How well do first-principles methods describe ZrMo2O8 (C2/c)?

### Volume
| source | value | notes |
|---|---|---|
| vdW-DF3-opt2 | 12.59 Å³/atom | calculated |
| DFT (PBEsol) | 12.92 Å³/atom | calculated |
| HSEsol | 12.72 Å³/atom | calculated |
| r²SCANh | 12.97 Å³/atom | calculated |
| HSE06 hybrid DFT | 13.1 Å³/atom | calculated |
| vdW-DF-cx | 13.01 Å³/atom | calculated |
| MACE-MPA-0 (machine-learned potential) | 13.87 Å³/atom | calculated |
| PET-MAD-S 1.6 (machine-learned potential) | 13.01 Å³/atom | calculated |
| SevenNet-0 (machine-learned potential) | 13.74 Å³/atom | calculated |
| PET-OMAD-S (machine-learned potential) | 12.92 Å³/atom | calculated |
| PET-OMat-S (machine-learned potential) | 13.54 Å³/atom | calculated |
| r²SCAN+rVV10 | 12.88 Å³/atom | calculated |
| r2SCAN meta-GGA | 13.07 Å³/atom | calculated |
| DFT (PBE) | 13.42 Å³/atom | calculated |
| experiment | 13.00 Å³/atom | diffraction |

### Density
| source | value | notes |
|---|---|---|
| DFT (PBE) | 4.594 g/cm³ | calculated |
| r2SCAN meta-GGA | 4.75 g/cm³ | calculated |
| HSE06 hybrid DFT | 4.74 g/cm³ | calculated |
| HSEsol | 4.88 g/cm³ | calculated |
| r²SCANh | 4.78 g/cm³ | calculated |
| vdW-DF3-opt2 | 4.93 g/cm³ | calculated |
| r²SCAN+rVV10 | 4.82 g/cm³ | calculated |
| experiment | 4.771 g/cm³ | monoclinic, powder, X-ray density, X-ray diffraction |